Calculated properties

- O7TiW2 (I-4m2): HSE06+D3 magnetic moment per atom 0.04 Bohr magnetons per atom
- BaY2WTe6 (P-1): r²SCAN density ρ 5.75 g/cc, formation energy with respect to competing phases 128 meV/atom, cohesion energy 4.39 eV/atom, DOS at E_F 0.18 per eV per atom
- FeTh (P2_1/m): GGA-PBEsol modulus of rigidity (G) 21 GPa, Young's modulus (Y) 59 GPa
- Fe3Pt (P4/mbm): r²SCAN atomic volume 13.1 Å^3/atom; vs measured: Fe3Pt (Pm-3m): volume 14.49 Å³/atom (diffraction)
- Bi2SnTe5 (Pm): r²SCAN+rVV10 calculated VBM–CBM gap 0.00 eV
- CeClI (P6_3mc): r²SCAN+U maximal altermagnetic spin-splitting energy 0.00 eV, mean altermagnetic band splitting 0.000 eV, energy of the lowest non-altermagnetic order relative to the lowest altermagnetic order 0.2 meV per magnetic atom
- Sr2Mn2O5 (Pbam): r²SCAN+U bulk modulus K 122 GPa
- Ba3KNi2O12Sb2 (R3m): r²SCAN density ρ 6.16 g/cc, formation energy with respect to competing phases 63 meV/atom, cohesion energy 4.74 eV/atom, DOS at E_F 0.08 per eV per atom
- CrGaGeS5 (Pnma): r²SCAN+rVV10 (remark: the magnetic order is undecided) magnetic moment per atom 0.38 Bohr magnetons per atom
- Nb3P4 (Cm): r²SCAN+rVV10 density ρ 5.99 g/cc, formation energy with respect to competing phases 11 meV/atom, cohesion energy 5.90 eV/atom, DOS at E_F 0.15 per eV per atom
- Ni4PSe4Y (R-3m): r²SCAN+rVV10 density ρ 5.99 g/cc, formation energy with respect to competing phases 162 meV/atom, cohesion energy 4.55 eV/atom, DOS at E_F 0.68 per eV per atom
- MgMnTe2 (P3m1): r²SCAN+rVV10 net magnetization after relaxing the spin orientations 0.00 T, net magnetic moment per magnetic atom with unconstrained spin directions 0.00 μ_B
- O7V2W (P2_1): r²SCAN+U+rVV10 (remark: the magnetic order is undecided) magnetic moment per atom 0.05 Bohr magnetons per atom
- KMnP (P63/mmc), (11-24) surface: r²SCAN γ_surf 0.42 J/m^2
- BeGa2GeN4 (P3m1): r²SCAN magnetic moment per atom 0.00 Bohr magnetons per atom
- ScV2Ge (Cmcm): r²SCAN (remark: the magnetic order is undecided) magnetic moment per atom 0.10 Bohr magnetons per atom
- CMn3Mo3 (Fd-3m): GGA-PBEsol calculated VBM–CBM gap 0.00 eV
- Ni2Th (11-22) (P6/mmm), no spin: r²SCAN γ_surf 1.41 J/m^2
- Cr6Ge4Sn2Y (P6/mmm): GGA-PBEsol magnetic moment per atom 0.00 Bohr magnetons per atom
- Cu3FeO9Rh4 (P-6m2): r²SCAN+U calculated direct band gap 1.15 eV
- Li4NbO5 (P1): r²SCAN bulk modulus K 83 GPa
- MgIn2Se4 (I-4): HSE atomic volume 29.0 Å^3/atom
- CsCaCl3F18 (P3): r²SCAN formation energy from the elements -1.29 eV/atom
- MnO6RuSr2 (P2/c): HSE (remark: the magnetic order is undecided) magnetic moment per atom 0.10 Bohr magnetons per atom
- AsSbSe4 (P2_1): r²SCAN+rVV10 atomic volume 26.8 Å^3/atom
- Fe2AgGe (P-3): r²SCAN (remark: the magnetic order is undecided) magnetic moment per atom 1.20 Bohr magnetons per atom
- AgK5O2S (P4/mmm): r²SCAN+rVV10 modulus of rigidity (G) 12 GPa, Young's modulus (Y) 33 GPa
- Cu3O4Zr (P-1): r²SCAN atomic volume 11.4 Å^3/atom
- In2SbTe5 (P1): r²SCAN+rVV10 formation energy from the elements -0.27 eV/atom
- FeMgNiSe4Sn (Pmm2): r²SCAN+rVV10 atomic volume 21.6 Å^3/atom
- CoFe2MnPt4 (P4/mmm): r²SCAN formation energy from the elements -0.40 eV/atom
- N3NaSi2 (Cmc2_1): r²SCAN density ρ 3.18 g/cc, formation energy with respect to competing phases -132 meV/atom, cohesion energy 5.35 eV/atom